Calculated properties

formula  symmetry  system  functional  result  observed
Cs2NaInF6 double perovskite  -  -  LDA+U  volume 16 Å³ per atom  volume 17.65 Å³/atom (diffraction)
Mg1 Se2 Te2 Zn3  Cmm2, #35  -  r²SCAN0  theoretical band gap 3.0 eV  -
ordered NiSi0.25Ge0.75  Pm, #6  +3% equibiaxial strain in (010), other strain components zero  DFT-PBEsol  density of states within about 0.2 eV of the Fermi level 0.306 states/eV per atom; mean in-plane stress, positive in tension 9.030 GPa  -
Co2NiPd  P4/nmm  -  PBEsol+DMFT  largest lasting moment of a d shell in the paramagnet 1.525 μB; largest instantaneous moment of a d shell 1.846 μB; mass enhancement of the quasiparticles 3.590  -
C6 Ge1 Pb6 Sn1  R3m, #160  -  DFT-r2SCAN  density of states within about 0.4 eV of the Fermi level 0.251 states/eV per atom  -
molybdenum diphosphide  Pa-3, #205  -  SevenNet-l3i5 (machine-learned potential)  energy of formation -0.2 eV per atom  -
Co2 Ge2 Ni1 Ru1  P3m1, #156  keeping the RuCo2NiSi2 lattice  PBEsol+DMFT  largest lasting moment of a d shell in the paramagnet 0.242 μB; largest instantaneous moment of a d shell 1.407 μB; mass enhancement of the quasiparticles 1.548  -
Mo4 Nb2 Ti3  P-3m1, #164  -  TM  theoretical band gap 0.0 eV  -
Cr1 Ni6 Pt1  P4/mmm, #123  -  PET-OMat-S (machine-learned potential)  shear modulus (Hill average) 86.85 GPa; Young's modulus (Hill average) 227.0 GPa; highest zone-centre vibration of the computed cell 273.4 cm⁻¹; Poisson's ratio (Hill average) 0.307; longitudinal speed of sound in a polycrystal 5.370 km/s; transverse speed of sound in a polycrystal 2.836 km/s  -
Cd3 S2 Se4 Zn3  P3m1, #156  -  SevenNet-0 (machine-learned potential)  bulk modulus 51 GPa  -
Ba2MgSe2F2  P-4m2  -  DFT-r2SCAN  bulk modulus 49 GPa  -
Ge2ZrSnO6  Pm  -  DFT-r2SCAN  energy of formation -2.1 eV per atom  -
Al3 Ni4  I4/mmm, #139  -  r²SCAN+rVV10  volume 12 Å³ per atom  -
Br1 Ni1 Te1  C2/m, #12  -  rev-vdW-DF2  energy of formation -0.4 eV per atom  -
C5H5ClIN  P21/m, #11  -  rVV10  energy of formation -0.2 eV per atom  -
Pt5 Ta1  C2/m, #12  -  DFT-PBEsol  density of states within about 0.2 eV of the Fermi level 0.664 states/eV per atom; shear modulus (Hill average) 107.2 GPa; Young's modulus (Hill average) 285.8 GPa; Poisson's ratio (Hill average) 0.334; longitudinal speed of sound in a polycrystal 4.526 km/s; transverse speed of sound in a polycrystal 2.261 km/s  -
CoPt4Ni3Si4  Pm  +1.5% biaxial strain in the (001) plane  DFT-PBEsol  density of states within about 0.4 eV of the Fermi level 0.320 states/eV per atom; energy relative to the unstrained cell 4.925 meV/atom; mean in-plane stress, positive in tension 4.190 GPa  -
Bi1 Cl1 Mg4 Se2  I4/mmm, #139  -  SCAN+rVV10  volume 22 Å³ per atom  -
half-Heusler YNiBi  -  (001) biaxial strain, ε = +2%  WC  lowest optical phonon at the zone centre (negative if imaginary) 137.3 cm⁻¹  -
Al4 In2 P1 Sb5  Cm, #8  (001) biaxial strain, ε = -2.4%  mTASK  theoretical smallest direct gap 1.284 eV  -
Al5 As5 In1 Sb1  Cm, #8  -  MACE-MPA-0 (machine-learned potential)  shear modulus (Hill average) 29.17 GPa; Young's modulus (Hill average) 76.59 GPa; Poisson's ratio (Hill average) 0.313; Vickers hardness (empirical estimate) 4.404 GPa; longitudinal speed of sound in a polycrystal 5.117 km/s; transverse speed of sound in a polycrystal 2.669 km/s  -
Tl5Br4I  C2/m  +3% biaxial strain in the (001) plane  evGW0@PBEsol  theoretical band gap 3.1 eV  -
Co2 Si2 W1  I4/mmm, #139  -  DFT-PBEsol  energy of formation -0.2 eV per atom  -
RbLiMoO4  P63  -  DFT-PBEsol  static permittivity 8  -